With DFT (r2SCAN), we obtain for Zn2Si2SbP3 (space group C2) a shear modulus G of 52 GPa and a Young's modulus of elasticity of 128 GPa. Calculations on ScFeAl (space group Amm2, orthorhombic) with DFT (r2SCAN) yield a shear modulus G of 70 GPa and a Young's modulus of elasticity of 170 GPa. Calculations on Fe2Al (space group P-3m1, trigonal) with DFT (r2SCAN) yield a shear modulus G of 83 GPa and a Young's modulus of elasticity of 212 GPa. Calculations on C54 titanium disilicide (space group Fddd, orthorhombic) with DFT (r2SCAN) yield a shear modulus G of 123 GPa and a Young's modulus of elasticity of 290 GPa. When it is measured, the shear modulus is 116.9 GPa (single crystal, Hill average of Nakamura's measured elastic constants) and the Young's modulus is 260 GPa. Calculations on Sc3TiN4 (space group R-3m, rhombohedral) with DFT (r2SCAN) yield a shear modulus G of 182 GPa and a Young's modulus of elasticity of 432 GPa. With DFT (r2SCAN), we obtain for Cs4ZrTe4 (space group C2/c, monoclinic) a shear modulus G of 4 GPa and a Young's modulus of elasticity of 11 GPa. With r2SCAN+rVV10, we obtain for Ca4BiBr5 (space group Cmmm, orthorhombic) a shear modulus G of 13 GPa and a Young's modulus of elasticity of 35 GPa. With r2SCAN+rVV10, we obtain for RbTlO (space group C2/m, monoclinic) a shear modulus G of 14 GPa and a Young's modulus of elasticity of 36 GPa. With DFT (r2SCAN), we obtain for Li3Pd2Ga (space group I41/amd, tetragonal) a shear modulus G of 21 GPa and a Young's modulus of elasticity of 57 GPa. Calculations on ZrGe2O6 (space group P-31m, trigonal) with DFT (r2SCAN) yield a shear modulus G of 126 GPa and a Young's modulus of elasticity of 321 GPa. With r2SCAN+U+rVV10, we obtain for népouite (nickel silicate hydroxide) (space group P31m, trigonal) a shear modulus G of 34 GPa and a Young's modulus of elasticity of 90 GPa. With DFT (r2SCAN), we obtain for Y5Sb4Te (space group Immm, orthorhombic) a shear modulus G of 41 GPa and a Young's modulus of elasticity of 101 GPa. With DFT (r2SCAN), we obtain for Co (space group Fm-3m) a shear modulus G of 107 GPa and a Young's modulus of elasticity of 276 GPa. When it is measured, the Young's modulus is 199.7 GPa (β (fcc), 298 K). When Co (P63/mmc) is measured, the shear modulus is 78.5 GPa (298 K). With r2SCAN+rVV10, we obtain for gallium antimonide (GaSb) (space group I4/mmm, tetragonal) a shear modulus G of 21 GPa and a Young's modulus of elasticity of 57 GPa. Experimentally, GaSb (F-43m) has a shear modulus of 34 GPa (polycrystal, 298 K). Experimentally, GaSb (zincblende, F-43m) has a Young's modulus of 88 GPa (isotropic polycrystal average). Calculations on La7Ge3 (space group P63mc, hexagonal) with DFT (r2SCAN) yield a shear modulus G of 23 GPa and a Young's modulus of elasticity of 59 GPa. With DFT (r2SCAN), we obtain for AgCuZnSiTe4 (space group I-4, tetragonal) a shear modulus G of 22 GPa and a Young's modulus of elasticity of 57 GPa. Calculations on ScVGe (space group I4/mmm, tetragonal) with DFT (r2SCAN) yield a shear modulus G of 60 GPa and a Young's modulus of elasticity of 149 GPa. With r2SCAN+rVV10, we obtain for InSb2Se3 (space group C2/m, monoclinic) a shear modulus G of 12 GPa and a Young's modulus of elasticity of 31 GPa. Calculations on Ti8ON4 (space group R-3m, rhombohedral) with DFT (r2SCAN) yield a shear modulus G of 88 GPa and a Young's modulus of elasticity of 231 GPa. Calculations on Y2MoTe3O12 (space group Pnma, orthorhombic) with r2SCAN+rVV10 yield a shear modulus G of 43 GPa and a Young's modulus of elasticity of 107 GPa. Calculations on Nb6InBi (space group Pm-3, cubic) with DFT (r2SCAN) yield a shear modulus G of 29 GPa and a Young's modulus of elasticity of 81 GPa. With DFT (r2SCAN), we obtain for Y2NiS (space group Cmcm, orthorhombic) a shear modulus G of 44 GPa and a Young's modulus of elasticity of 114 GPa. Calculations on BiAs (space group R3m) with r2SCAN+rVV10 yield a shear modulus G of 26 GPa and a Young's modulus of elasticity of 66 GPa. Calculations on β-niobium oxynitride with DFT (r2SCAN) yield a shear modulus G of 124 GPa and a Young's modulus of elasticity of 321 GPa.